NdTe2Se (Cmcm): calculated and measured properties

### Volume
| source | value | notes |
|---|---|---|
| r²SCAN+rVV10 | 29.04 Å³/atom | calculated |
| rev-vdW-DF2 | 28.97 Å³/atom | calculated |
| optB86b-vdW | 28.92 Å³/atom | calculated |
| measured | 28.31 Å³/atom | diffraction |